Simulation summary

According to GAM, Ga$_{2}$AlAs$_{2}$Sb (space group P3m1) has a Voigt–Reuss–Hill shear modulus of 33.22 GPa, a polycrystalline Young's modulus (Hill) of 80.93 GPa, an elastic tensor component C$_{11}$ of 94.67 GPa, an elastic tensor component C$_{12}$ of 29.47 GPa, an elastic tensor component C$_{13}$ of 17.22 GPa and an elastic tensor component C$_{33}$ of 113.5 GPa.

According to PET-MAD-S 1.6 (machine-learned potential), Be4CdTe5 (space group P3m1) has a bulk elastic modulus of 50 GPa.

At the r²SCAN-L level, ruthenium (space group Pm$\bar{3}$n) shows a cell volume per atom of 14.2 Å³/atom. In experiments on Ru (P63/mmc), the volume is 13.57 Å³/atom (diffraction).

According to SevenNet-l3i5 (machine-learned potential), the Ag-Zn-Ga compound AgZn$_{5}$Ga$_{4}$ (space group R$\bar{3}$m) (remark: without LO-TO splitting) has a maximum zone-center phonon frequency (no LO-TO splitting) of 168 cm⁻¹.

According to HISS, YInRu$_{2}$O$_{7}$ (yttrium indium ruthenium oxide) (space group Imma) (remark: not the ground state; doubtful) has a calculated E$_{gap}$ of 2.08 eV.

At the MS0 level, Li$_{2}$RaGeSe$_{4}$ (space group I$\bar{4}$2m) shows a calculated E$_{g}$^dir of 2.067 eV.

At the HSE06 level, HfZrMo4O16 (space group C2) (+0.5% biaxial strain in the (001) plane) shows a calculated E$_{g}$^dir of 4.415 eV and a median optical excitation energy of 8.295 eV.

According to PBEsol, Pd$_{5}$PbSb (palladium lead antimonide) (space group P4/mmm) has a DOS within ~0.2 eV of E$_{F}$ of 0.394 states/eV per atom.